Calculated properties

Crystal  Space group  System  Theory  Remark  Result  experiment
CSi3  P3m1  -  DFT (LDA)  -  calculated bandgap energy 0.00 eV  -
RuCuAl  F-43m  -  DFT-PBEsol  -  ΔE_f 0.25 eV atom⁻¹  -
BaCdF4  P4/mmm  -  DFT-PBEsol  -  CBM effective mass 0.49 m0  -
6H-carborundum  -  ε_biax = +2.4% in the (112̄0) plane  DFT-PBEsol  -  minimum optical phonon frequency ω_min at the Γ point (imaginary modes negative) 136.7 cm^-1; orientation-averaged phonon thermal conductivity at room temperature 262.1 W/mK; basal-plane (⊥ c) lattice thermal conductivity at room temperature 301.3 W/mK; lattice thermal conductivity parallel to c (300 K) 183.8 W/mK; average κ_L at room temperature (isotopically pure) 289.7 W/mK  SiC (6H, P63mc): thermal conductivity 4.9 W/(cm K) (single crystal, in the basal plane, 300 K, n-type, N impurity 1e17 per cm3, longitudinal heat flow); unstrained SiC (6H, P63mc): thermal conductivity 4.9 W/(cm K) (298 K), thermal conductivity 273 W/(m K) (single crystal, along c, 300 K, semi-insulating)
hcp elemental ruthenium  -  -  GFN1-xTB (tight binding)  without LO-TO splitting  highest-frequency Γ mode without LO–TO splitting 197 cm^-1  -
ordered Sc₀.₅Al₀.₅N  #156  ε_biax = -1.5% in the (0001) plane  DFT-PBEsol  -  v_t (polycrystal) 4.324 km s⁻¹; θ_D from the mean sound velocity 629.0 K  -
PbCaTe₂  #123  -  LAK  doubtful  E_mix (ref. CaTe and PbTe, both Fm3̄m) 17.77 meV per atom  -
HfV₃CN₃  #99  lattice fixed to that of Ti₃HfCN₃  DFT-r2SCAN  doubtful  total magnetic moment per atom 0.29 μ_B/atom  -
cubic perovskite caesium magnesium fluoride  -  -  PET-MAD-S 1.6+D3(BJ) (machine-learned potential)  -  average volume per atom 14.6 A^3/atom  -
sinoite (disilicon dinitride oxide)  -  pressure: 4 GPa  DFT (LDA)  -  CBM effective mass 0.49 m0  -
hexagonal Na3Sb  P63/mmc  -1% biaxial strain in the (0001) plane  PBE0@PBE  -  calculated bandgap energy 1.64 eV  Na3Sb (hexagonal, P63/mmc): band gap 1.1 eV (n-type photocathode)
ZnBa  #221  -  DFT (LDA)  -  average volume per atom 29.8 A^3/atom  -
AlKSi  #216  -  DFT-PBEsol  -  bulk modulus K 38 GPa  -
B₂NAs  #115  pressure: 9 GPa  AM05  -  calculated bandgap energy 0.00 eV  -
antifluorite dilithium telluride  -  -  PBEsol on HSE06 bands+SOC  -  spherically averaged electron mobility μ_n (300 K) 125.0 cm2/V·s; electron mobility μ_e in the loading direction at room temperature 125.0 cm2/V·s; mean transverse electron mobility (⊥ to the loading axis, 300 K) 125.0 cm2/V·s; hole mobility μ_h at room temperature (averaged over directions) 48.69 cm2/V·s; hole mobility along the stress direction at room temperature 48.69 cm2/V·s; mean hole mobility transverse to the applied stress at room temperature 48.69 cm2/V·s  -
GaBAs₂  #115  uniaxial strain ∥ [110]: -2.4%  SCAN  -  strain energy 4.184 meV per atom; stress along the uniaxial loading direction (positive for tension) -3.094 GPa  -
ZnMg₂  #225  -  DFT-r2SCAN  -  λ_ep 0.309; average distance an electron travels between collisions at room temperature 18.01 nm  -
rock-salt zirconium(IV) carbide  #225  -  DFT-r2SCAN  -  average volume per atom 13.1 A^3/atom  volume 12.98 Å³/atom (298 K, diffraction)
D022-Ga₃Ti  -  -  PET-OMat-S (machine-learned potential)  without LO-TO splitting  highest-frequency Γ mode without LO–TO splitting 256 cm^-1  -
ordered AlP₀.₅Sb₀.₅  #115  uniaxial strain ∥ [110]: -1.2%  PET-OMat-S+D3(BJ) (machine-learned potential)  -  orientation-averaged phonon thermal conductivity at room temperature 31.13 W/mK; basal-plane (⊥ c) lattice thermal conductivity at room temperature 33.80 W/mK; lattice thermal conductivity parallel to c (300 K) 25.77 W/mK; average κ_L at room temperature (isotopically pure) 31.73 W/mK  -
delta-Ni₂Al₃  -  uniaxial strain ∥ [0001]: +3%  SevenNet-0 (machine-learned potential)  -  strain energy 6.293 meV per atom; stress along the uniaxial loading direction (positive for tension) 4.571 GPa  -
Ti₂TaHfN₄  #119  -  DFT-PBEsol  without LO-TO splitting  highest-frequency Γ mode without LO–TO splitting 593 cm^-1  -
VTaCN  #187  -  WC  -  average volume per atom 11.5 A^3/atom  -
VTaC₂  #187  -  PET-OMat-S (machine-learned potential)  -  ΔE_f -0.38 eV atom⁻¹  -